First-principles data

Cu2CdGeTeS3 (Cm) | r²SCAN | formation energy -0.42 eV atom⁻¹
Ag2 Ga1 In1 Te4 (I-4) | HSE06 | computed min. direct gap 1.08 eV; vs measured: AgGa0.5In0.5Te2 (alloy, I-42d): band gap 1.12 eV (film, 295 K, optical absorption edge)
Lu1 Te2 Tl1 (R-3m) | G0W0 from r²SCAN (with r²SCAN's spin-orbit coupling added) | computed minimum direct band gap (G0W0+SOC) 2.26 eV | computed energy difference between the lowest direct and fundamental quasiparticle gaps (G₀W₀ including spin–orbit coupling) 1.01 eV
Ge3 Mg2 O8 (C2/m) | r²SCAN+rVV10 | volumetric mass density 4.97 g cm⁻³ | energy relative to competing phases 40 meV per atom | atomisation energy per atom 5.22 eV atom⁻¹
K2 Mg1 S2 (Ibam) | r²SCAN | magnetization M 0.00 μB per atom
CdIn4P4Se (R3m) | HSE06 | computed min. direct gap 1.20 eV | computed Eg (with SOC) 1.15 eV | volumetric mass density 4.89 g cm⁻³ | energy relative to competing phases 15 meV per atom
ordered GaTe0.25Se0.75 (P6_3mc) | an optimally tuned hybrid (PBE-based) | tuned fraction of short-range exact exchange 33.7 % | mean-square spread of the Wannier orbital chosen for optimal tuning 3.50 Å²
Rb2Li2SiO4 (P-1) | r²SCAN | a-axis lattice thermal conductivity at 300 K (r2SCAN, phonon BTE) 1.47 W/(m·K) | b-axis lattice thermal conductivity at 300 K from the Boltzmann transport equation with r2SCAN 1.43 W/(m·K) | κL along c at 300 K (r2SCAN-BTE) 1.08 W/(m·K) | mean free path above which phonons carry half of the heat at 300 K (Boltzmann transport, r²SCAN) 12.0 nm | direction-averaged phonon thermal conductivity of the isotopically pure crystal at 300 K from the Boltzmann transport equation with r2SCAN 1.33 W/(m·K) | proportion of heat-carrying phonon scattering due to four-phonon interactions in an r2SCAN BTE calculation at 300 K 15.7 %
Ca5P3F (P63/mcm) | r²SCAN+rVV10 | V/N 20.9 Å^3/atom
SrAuGa (Pnma), spin-orbit: if heavy | Eliashberg theory (on r²SCAN's linear response, with PBEsol's spin-orbit correction) | isotropic Eliashberg Tc (r2SCAN, SOC-corrected where applicable) 0.5 K | anisotropic Eliashberg Tc (r2SCAN, with any spin-orbit correction) 0.5 K | r2SCAN electron-phonon coupling constant λ including any spin-orbit correction 0.48 | logarithmic moment ω_log of the Eliashberg spectral function at the r2SCAN level, after any spin-orbit correction 8.6 meV | r2SCAN electronic specific heat coefficient γ, including any spin-orbit correction 4.60 mJ/(mol K²) | defect-free London length λL calculated with r2SCAN, including the spin-orbit correction if any 81 nm
O12 Sr4 Ti1 Zr3 (P4/mmm) | r²SCAN | magnetization M 0.00 μB per atom
zinc-blende AlAs (F-43m) | r²SCAN (remark: without LO-TO splitting) | maximum zone-center phonon frequency (no LO-TO splitting) 358 cm^-1; vs measured: highest zone-centre phonon 363 cm⁻¹ (zinc blende, Raman)
Ag1 Al5 Te8 (P-42m) | r²SCAN+rVV10 | modulus of rigidity (G) 18 GPa | Young's modulus 46 GPa
Sr-hardystonite (strontium zinc silicate) | HSE06, with r²SCAN's spin-orbit correction | computed photodiode Eg 5.81 eV
C4 O3 Zr8 (C2/m) | r²SCAN | computed bandgap 0.00 eV
Nb4 Sb2 Si1 (I4/mcm) | r²SCAN+rVV10 | V/N 19.0 Å^3/atom
AgO (P21/c), start: HSE06 | GW (G0W0 from HSE06) | computed bandgap 0.98 eV; vs measured: band gap 0.7 eV (monoclinic)
Rb3CuO2 (P41212) | r²SCAN+U | volumetric mass density 4.17 g cm⁻³ | energy relative to competing phases 8 meV per atom
B4 Ta2 Zr1 (Immm), compare: mixture | PBEsol against the same mixture relaxed again | formation energy with respect to competing phases (PBEsol) 21 meV per atom
SrCaYBiO6 (P21), (100) surface | r²SCAN | surface energy γ 1.15 J m⁻²
As1 N9 (P2_1/c), element: N, site: N2 | the Bethe-Salpeter equation for an X-ray absorption spectrum (on r²SCAN's bands) (remark: at one of N's 9 sites) | X-ray absorption cross section at the first maximum of the nitrogen K edge from the Bethe–Salpeter equation 2.38 Mb
Hf3 Mg1 N4 (Pm-3m) | GGA-PBEsol | modulus of rigidity (G) 189 GPa | Young's modulus 456 GPa
Al1 N1 O1 Zn1 (Pca2_1), temperature: 300 | Boltzmann equation in r²SCAN | average lattice thermal conductivity at 300 K (r2SCAN) 27.8 W/(m·K) | r2SCAN BTE phonon thermal conductivity κph in the direction of poorest heat conduction at 300 K 23.84 W/(m·K) | lattice thermal conductivity anisotropy ratio κ_max/κ_min at 300 K (BTE, r2SCAN) 1.33 | average phonon broadening relative to mode frequency at 300 K from the BTE with the r2SCAN functional 0.82 % | fraction of the phonon thermal conductivity carried by interband tunneling at 300 K (r2SCAN BTE) 0.80 %
Hf4 N8 Sc3 (C2/m) | r²SCAN | V/N 12.1 Å^3/atom